DFT results

formula	space group	system	functional	remark	result	measured
monoclinic LuYGe2O7	C2	-	HSE06	-	calculated max. energy gap near EF 5.728 eV; calculated energy gap between occupied and unoccupied states 5.728 eV	-
Ga8TeSe3S4	P1	P substituting for Se (site 2 of 3), 1 in 6	HSE06+D3(BJ)	-	calculated max. energy gap near EF 1.500 eV; calculated energy gap between occupied and unoccupied states 0.000 eV	-
cubic cesium hexafluoroplatinate(IV)	Fm-3m	-	PBEsol+U	-	calculated max. energy gap near EF 2.741 eV; calculated energy gap between occupied and unoccupied states 2.741 eV	-
BaZrO3	I4/mcm	Ca substituting for Zr, 1 in 8	SCAN+rVV10	-	calculated max. energy gap near EF 3.788 eV; calculated energy gap between occupied and unoccupied states 0.000 eV	undoped BaZrO3 (Pm-3m): band gap = 5.1 eV (powder, UV-vis diffuse reflectance)
rhombohedral Ga4In3P4As3	R3m	-	r²SCAN	-	calculated max. energy gap near EF 0.528 eV; calculated energy gap between occupied and unoccupied states 0.528 eV	-
tetragonal tungsten(VI) oxide	P4/ncc	gold dopant on a tungsten site, 1 out of 8	DD-RSH-CAM	doubtful: the run may have ended in a false, metastable or unconverged electronic or spin state	calculated max. energy gap near EF 1.213 eV; calculated energy gap between occupied and unoccupied states 0.000 eV	undoped WO3 (phase not stated): band gap = 2.7 eV (indirect, approximate)
trigonal Pt4TiS10	P-3m1	neutral sulfur vacancy (site 4 of 5), periodic cell with 45 atoms	HSE06+D3(BJ)	-	calculated max. energy gap near EF 0.210 eV; calculated energy gap between occupied and unoccupied states 0.210 eV	-
orthorhombic LuAP	Imma	germanium dopant on an aluminum site, 1 out of 8	r²SCAN	-	calculated max. energy gap near EF 5.272 eV; calculated energy gap between occupied and unoccupied states 0.000 eV	-
cubic YLiCs2I6	Fm-3m	neutral yttrium antisite on the lithium site, periodic cell with 40 atoms	PBE0	-	calculated max. energy gap near EF 3.472 eV; total spin moment ms of the cell 2 μB; largest on-site spin moment 0.454 μB	-
ScPS4	-	neutral S vacancy (site 2 of 4) in a sheet, 36-atom cell	r²SCAN	-	calculated max. energy gap near EF 1.710 eV; calculated energy gap between occupied and unoccupied states 1.710 eV	-
rhombohedral CdLi4P2	R-3m	neutral lithium vacancy (6-fold site), periodic cell with 28 atoms	HSE03	-	calculated max. energy gap near EF 0.930 eV; calculated energy gap between occupied and unoccupied states 0.000 eV	-
rhombohedral GaInAs2	R3	neutral arsenic vacancy (site 1 of 4), periodic cell with 32 atoms	HSE06	-	calculated max. energy gap near EF 0.514 eV; calculated energy gap between occupied and unoccupied states 0.000 eV	Ga0.5In0.5As (alloy, F-43m): band gap = 0.72 eV (polycrystal, 300 K, direct, n = 5e16 to 2.5e18 cm-3, photoconductivity)
In4P3Sb	Pmm2	As substituting for P (site 1 of 2), 1 in 12	HSE06	-	calculated max. energy gap near EF 0.535 eV; calculated energy gap between occupied and unoccupied states 0.535 eV	-
orthorhombic VCa3N3	Cmcm	lead dopant on a vanadium site, 1 out of 4	PBEsol	doubtful	calculated max. energy gap near EF 0.466 eV	-
rhombohedral PbBa2B6O12	R-3	lanthanum dopant on a barium site, 1 out of 4	HISS	-	calculated max. energy gap near EF 4.787 eV; calculated energy gap between occupied and unoccupied states 0.000 eV; total spin moment ms of the cell 1 μB; largest on-site spin moment 0.191 μB	-
trigonal CrLi2O2F	P-3m1	cobalt dopant on a lithium site, 1 out of 8	HSE12	not the ground state	calculated max. energy gap near EF 2.954 eV; calculated energy gap between occupied and unoccupied states 2.954 eV; total spin moment ms of the cell 14 μB; largest on-site spin moment 2.611 μB	-
In3Ga2N5	R3m	-	HSE06	-	calculated max. energy gap near EF 1.051 eV; calculated energy gap between occupied and unoccupied states 1.051 eV	-
β-selenium(IV) oxide	Pmc21	iron dopant on a selenium site (site 2 of 2), 1 out of 8	evGW0@r²SCAN	-	calculated max. energy gap near EF 3.471 eV; calculated energy gap between occupied and unoccupied states 3.471 eV	-
monoclinic VAgK2S4	C2/c	neutral vanadium antisite on the silver site, periodic cell with 32 atoms	r²SCAN	-	calculated max. energy gap near EF 0.739 eV; calculated energy gap between occupied and unoccupied states 0.739 eV	-
trigonal SnGe5Se5Te	P3m1	neutral tin vacancy, periodic cell with 48 atoms	HSE06	-	calculated max. energy gap near EF 0.377 eV; calculated energy gap between occupied and unoccupied states 0.000 eV	-
rhombohedral InGd3O6	R-3	lead dopant on an indium site (site 2 of 2), 1 out of 4	DD-r²SCANH	-	calculated max. energy gap near EF 2.442 eV; calculated energy gap between occupied and unoccupied states 1.833 eV; total spin moment ms of the cell 85 μB; largest on-site spin moment 6.943 μB	-
triclinic GaInP2	P1	-	HSE06	-	calculated max. energy gap near EF 1.857 eV; calculated energy gap between occupied and unoccupied states 1.857 eV	GaInP2 (alloy, F-43m): band gap = 1.9 eV (295 K)
hexagonal GeSi5	P-6m2	gallium dopant on a silicon site (site 2 of 5), 1 out of 40	DD-r²SCANH	doubtful	calculated max. energy gap near EF 0.468 eV; total spin moment ms of the cell 0.000 μB; largest on-site spin moment 0.000 μB	-
rhombohedral HgSnCs2Br6	R-3	neutral interstitial bromine, periodic cell with 30 atoms	PBEsol	-	calculated max. energy gap near EF 0.492 eV; calculated energy gap between occupied and unoccupied states 0.000 eV	-